First-principles data

With vdW-DF2, we obtain for Cs2InH5 (P4/mmm) (remark: without LO-TO splitting) a top zone-centre optical mode of 1251 cm⁻¹. With MACE-MPA-0 (machine-learned potential), we obtain for HfWNbC3 (P3m1, No. 156) (remark: without LO-TO splitting) a top zone-centre optical mode of 607 cm⁻¹. With PBEsol, we obtain for PtMn7 (P-6m2) (remark: without LO-TO splitting) a top zone-centre optical mode of 305 cm⁻¹. With PET-MAD-S 1.6 (machine-learned potential), we obtain for Sc2S2Se (Immm) (remark: without LO-TO splitting) a top zone-centre optical mode of 321 cm⁻¹. With PBEsol, we obtain for C6H28N6S6Pb2 (P-1, No. 2) (remark: without LO-TO splitting) a top zone-centre optical mode of 3318 cm⁻¹. With MACE-MPA-0 (machine-learned potential), we obtain for Mn2NiZn3 (P4/mmm) (remark: without LO-TO splitting) a top zone-centre optical mode of 241 cm⁻¹. Calculations on InScSe2 (P4/mmm) with optPBE-vdW (remark: without LO-TO splitting) yield a top zone-centre optical mode of 149 cm⁻¹. With SevenNet-l3i5 (machine-learned potential), we obtain for Pb2SnHg2S5 (R3m, No. 160) (remark: without LO-TO splitting) a top zone-centre optical mode of 240 cm⁻¹. Calculations on Ba2Cu2PSbF2 (P4mm) with SevenNet-l3i5 (machine-learned potential) (remark: without LO-TO splitting) yield a top zone-centre optical mode of 262 cm⁻¹. With SevenNet-0 (machine-learned potential), we obtain for CsNa2Bi (R3m, No. 160) (remark: without LO-TO splitting) a top zone-centre optical mode of 151 cm⁻¹. With MACE-MPA-0 (machine-learned potential), we obtain for Al7P2As2Sb3 (R3m) (remark: without LO-TO splitting) a top zone-centre optical mode of 403 cm⁻¹. Calculations on V7AlN2 (Fm-3m, No. 225) with HSE06 (remark: without LO-TO splitting) yield a top zone-centre optical mode of 739 cm⁻¹. Calculations on an ultrathin sheet of tantalum disulfide (TaS2) with rev-vdW-DF2 (remark: without LO-TO splitting) yield a top zone-centre optical mode of 369 cm⁻¹. With rev-vdW-DF2, we obtain for PdSnSe4 (P21/c) (remark: doubtful: it relaxed to a cell whose proportions differ from the given one's by over 8%; without LO-TO splitting) a top zone-centre optical mode of 200 cm⁻¹. Calculations on rock-salt NbC (Fm-3m) with PBEsol (remark: without LO-TO splitting) yield a top zone-centre optical mode of 542 cm⁻¹. As measured, NbC (Fm-3m) has a zone-centre TO phonon of 17 THz (zone-centre optical mode, TO and LO not distinguished). With PBEsol, we obtain for L12 TiPd3 (Pm-3m, No. 221) (-1.2% biaxial strain in the (111) plane) (remark: without LO-TO splitting) a top zone-centre optical mode of 237 cm⁻¹. Calculations on TaAg2Al5 (I4/mmm) with PET-OMat-S (machine-learned potential) (remark: without LO-TO splitting) yield a top zone-centre optical mode of 327 cm⁻¹. With BLYP, we obtain for LiHfIrSn (F-43m, No. 216) (remark: without LO-TO splitting) a top zone-centre optical mode of 366 cm⁻¹. Calculations on La2Rh3Ag (R-3m, No. 166) with PBEsol (remark: without LO-TO splitting) yield a top zone-centre optical mode of 257 cm⁻¹. Calculations on TaWMo4CuIr (Pmm2, No. 25) with MACE-MPA-0 (machine-learned potential) (remark: without LO-TO splitting) yield a top zone-centre optical mode of 185 cm⁻¹. Calculations on CBrN (P4/nmm, No. 129) with rVV10 (remark: without LO-TO splitting) yield a top zone-centre optical mode of 2188 cm⁻¹. In experiments on CBrN (Pmmn), the highest zone-centre phonon is 2190 cm⁻¹ (polycrystal, 78 K, Raman). With MACE-MPA-0 (machine-learned potential), we obtain for Ti8Rh (I4/mmm, No. 139) (remark: without LO-TO splitting) a top zone-centre optical mode of 226 cm⁻¹. Calculations on TiNb3P4 (Pmm2, No. 25) with PET-OMat-S (machine-learned potential) (remark: without LO-TO splitting) yield a top zone-centre optical mode of 394 cm⁻¹. Calculations on hcp copper (+1.5% biaxial strain in the (0001) plane) with GFN1-xTB (tight binding) (remark: without LO-TO splitting) yield a top zone-centre optical mode of 152 cm⁻¹.